[r2SCAN] Al3 P1 Sb2 (P3m1), uniaxial strain ∥ [0001]: +1.6%: lattice constant a = 4.189 Å, lattice constant c = 20.99 Å, density = 3.700 g/cm³, mean distance to the nearest neighbour = 2.528 Å, shortest distance from Sb to its first shell of neighbours = 2.622 Å, longest distance from Sb to its first shell of neighbours = 2.693 Å
[r2SCAN] ScPtPdIn (F-43m): lattice constant a = 6.535 Å, density = 10.98 g/cm³, mean distance to the nearest neighbour = 2.830 Å
[r2SCAN] Mn1 O3 Pt1 (R-3): lattice constant a = 5.274 Å, lattice constant c = 14.12 Å, density = 8.732 g/cm³, mean distance to the nearest neighbour = 2.032 Å
[HSE06] In1 S2 Sc1 (R3m): lattice constant a = 3.733 Å, lattice constant c = 22.62 Å, density = 4.084 g/cm³, mean distance to the nearest neighbour = 2.722 Å, shortest distance from In to another atom = 3.124 Å
[r2SCAN] TaPd2 (Immm): lattice constant a = 2.876 Å, lattice constant b = 3.839 Å, lattice constant c = 8.443 Å, density = 14.03 g/cm³, mean distance to the nearest neighbour = 2.774 Å, shortest distance from Ta to its first shell of neighbours = 2.774 Å [lab value: a = 2.896, b = 3.79, c = 8.397 Å (diffraction, on the paper's own axes)]
[r2SCAN] As7 P5 Ru3 (P1), uniaxial strain ∥ [010]: +2%: lattice constant a = 4.894 Å, lattice constant b = 7.637 Å, lattice constant c = 7.839 Å, density = 6.114 g/cm³, mean distance to the nearest neighbour = 2.315 Å, shortest distance from P to its first shell of neighbours = 2.288 Å
[r2SCAN] ordered AlP0.4As0.6 (I-4m2), biaxial ε_∥ = -2%, (110) plane: lattice constant a = 3.958 Å, lattice constant c = 27.39 Å, density = 3.265 g/cm³, mean distance to the nearest neighbour = 2.402 Å, shortest distance from Al to its first shell of neighbours = 2.374 Å, longest distance from Al to its first shell of neighbours = 2.430 Å
[r2SCAN] Cd4 Hg1 S1 Te4 (R3m), biaxial ε_∥ = -0.8%, (0001) plane: lattice constant a = 4.511 Å, lattice constant c = 56.00 Å, density = 6.022 g/cm³, mean distance to the nearest neighbour = 2.741 Å, shortest distance from Hg to its first shell of neighbours = 2.809 Å, longest distance from Hg to its first shell of neighbours = 2.821 Å
[r2SCAN] C1 Ge2 Si4 Sn1 (Cm), biaxial ε_∥ = -3%, (001) plane: lattice constant a = 12.08 Å, lattice constant b = 3.626 Å, lattice constant c = 6.852 Å, density = 4.350 g/cm³, mean distance to the nearest neighbour = 2.167 Å, shortest distance from Sn to its first shell of neighbours = 2.534 Å
[r2SCAN] H2 Rb2 Te1 (C2/c), biaxial ε_∥ = +1.6%, (100) plane: lattice constant a = 10.46 Å, lattice constant b = 6.106 Å, lattice constant c = 10.63 Å, density = 3.165 g/cm³, mean distance to the nearest neighbour = 2.418 Å, longest distance from Rb to its first shell of neighbours = 4.449 Å
[r2SCAN] Au1 In1 Te2 (I-42d): lattice constant a = 6.439 Å, lattice constant c = 12.87 Å, density = 7.056 g/cm³, mean distance to the nearest neighbour = 2.765 Å, mean distance from Au to its 4 nearest neighbours = 2.742 Å
[r2SCAN] Ga2 Ge3 In1 La3 Y3 (C2), biaxial ε_∥ = -1.5%, (001) plane: lattice constant a = 9.273 Å, lattice constant b = 11.12 Å, lattice constant c = 6.148 Å, density = 6.223 g/cm³, mean distance to the nearest neighbour = 2.853 Å, shortest distance from Ge to its first shell of neighbours = 2.605 Å
[HSE06] Ge2 Pb2 S1 Te3 (R3m), biaxial ε_∥ = +1.2%, (0001) plane: lattice constant a = 4.332 Å, lattice constant c = 43.69 Å, density = 6.836 g/cm³, mean distance to the nearest neighbour = 2.919 Å, shortest distance from S to its first shell of neighbours = 2.837 Å, longest distance from S to its first shell of neighbours = 3.066 Å
[r2SCAN] Mg2 O6 Sr1 Te1 (R-3), under 10 GPa: lattice constant a = 5.442 Å, lattice constant c = 13.91 Å, density = 5.026 g/cm³, mean distance to the nearest neighbour = 1.966 Å, shortest distance from Sr to its first shell of neighbours = 2.412 Å, longest distance from Sr to its first shell of neighbours = 2.412 Å
[r2SCAN] Cu1 Hg2 In1 Se4 (I-4), biaxial ε_∥ = +0.5%, (001) plane: lattice constant a = 6.050 Å, lattice constant c = 11.81 Å, density = 6.880 g/cm³, mean distance to the nearest neighbour = 2.507 Å, shortest distance from Hg to its first shell of neighbours = 2.691 Å, longest distance from Hg to its first shell of neighbours = 2.693 Å
[HSE06] ordered CdS0.25Se0.75 (Pm), biaxial ε_∥ = +0.8%, (001) plane: lattice constant a = 7.066 Å, lattice constant b = 4.335 Å, lattice constant c = 7.391 Å, density = 5.270 g/cm³, mean distance to the nearest neighbour = 2.611 Å, shortest distance from S to its first shell of neighbours = 2.565 Å
[r2SCAN] Cu4Sn (I4/m), -0.8% biaxial strain in the (001) plane: lattice constant a = 5.898 Å, lattice constant c = 3.853 Å, density = 9.238 g/cm³, mean distance to the nearest neighbour = 2.543 Å, shortest distance from Sn to its first shell of neighbours = 2.648 Å, longest distance from Sn to its first shell of neighbours = 2.707 Å
[HSE06+D3] N1 S1 (P2_1/c) (remark: doubtful: a label or description may not fit the structure that was computed): lattice constant a = 4.428 Å, lattice constant b = 4.815 Å, lattice constant c = 7.357 Å, β of the conventional cell = 111.7 ° [lab value: a = 4.153, b = 4.439, c = 7.637 Å (295 K, on the paper's own axes)]
[r2SCAN] B2 O3 Pb1 S3 Zr1 (P1): lattice constant a = 5.598 Å, lattice constant b = 5.629 Å, lattice constant c = 7.017 Å, density = 4.451 g/cm³, mean distance to the nearest neighbour = 1.707 Å
[PBEsol] Ba2 O6 Y1 Zr1 (C2/m): lattice constant a = 10.42 Å, lattice constant b = 6.012 Å, lattice constant c = 6.069 Å, density = 5.897 g/cm³, mean distance to the nearest neighbour = 2.218 Å, β of the conventional cell = 125.3 °
[r²SCAN+rVV10] GeBi2Te4 (R-3m): lattice constant a = 4.333 Å, lattice constant c = 41.97 Å, density = 7.306 g/cm³, mean distance to the nearest neighbour = 3.026 Å, shortest distance from Bi to its first shell of neighbours = 3.049 Å, longest distance from Bi to its first shell of neighbours = 3.260 Å [lab value: a = 4.322 Å (trigonal), density 7.54 g/cm³ (hexagonal, experimental density)]
[r2SCAN] As2 In5 P2 Sb1 (Cm), uniaxial strain ∥ [100]: +1.6%: lattice constant a = 14.57 Å, lattice constant b = 4.318 Å, lattice constant c = 10.60 Å, density = 5.234 g/cm³, mean distance to the nearest neighbour = 2.613 Å, shortest distance from P to its first shell of neighbours = 2.575 Å
[r2SCAN] Ca2Co4B4ON (Cmmm), +1.2% uniaxial strain along [100]: lattice constant a = 4.938 Å, lattice constant b = 10.28 Å, lattice constant c = 4.872 Å, density = 5.226 g/cm³, mean distance to the nearest neighbour = 1.828 Å, shortest distance from O to its first shell of neighbours = 1.561 Å
[HSE06+D3] Bi2 O1 S2 (P4/nmm), biaxial ε_∥ = -1.5%, (110) plane: lattice constant a = 3.908 Å, lattice constant c = 13.76 Å, density = 7.872 g/cm³, mean distance to the nearest neighbour = 2.471 Å, shortest distance from S to its first shell of neighbours = 2.480 Å, longest distance from S to its first shell of neighbours = 2.812 Å [lab value: unstrained Bi2 O1 S2 (P4/nmm): a = 3.961, c = 13.808 Å (powder XRD)]